DFT results

Task: estimate the TASK result for Y2LuAlO (P4/mmm) (at 15 GPa).
Answer: density of states within about 0.2 eV of the Fermi level 0.462 states/eV per atom

Q: What does DFT-PBEsol give for rock-salt ZrN (Fm-3m) (-0.8% biaxial strain in the (110) plane)?
A: The density of states within about 0.2 eV of the Fermi level is 0.321 states/eV per atom, the mean Fermi velocity is 10.38 10⁵ m/s, the Drude plasma energy (mean over directions) is 8.955 eV, the resistivity times mean free path, ρλ (mean over directions) is 6.561 10⁻¹⁶ Ω m², the energy relative to the unstrained cell is 2.259 meV/atom and the mean in-plane stress, positive in tension is -4.046 GPa.
Measurements on ZrN (Fm-3m) find a plasma energy of 7.66 eV (film, 295 K, Drude-Lorentz fit to published optical spectra).

Q: What does DFT-r2SCAN give for MoTiSi (Fmmm) (lattice parameters set to ZrMoSi values)?
A: The density of states within about 0.2 eV of the Fermi level is 0.934 states/eV per atom, the Drude plasma energy (mean over directions) is 3.484 eV and the resistivity times mean free path, ρλ (mean over directions) is 12.70 10⁻¹⁶ Ω m².

Q: What does DFT (LDA) give for Ni3Cu (I4/mmm)?
A: The density of states within about 0.2 eV of the Fermi level is 1.329 states/eV per atom, the mean Fermi velocity is 2.015 10⁵ m/s, the spin polarisation near the Fermi level is -64.66 % and the largest spin moment on one atom is 0.500 μB.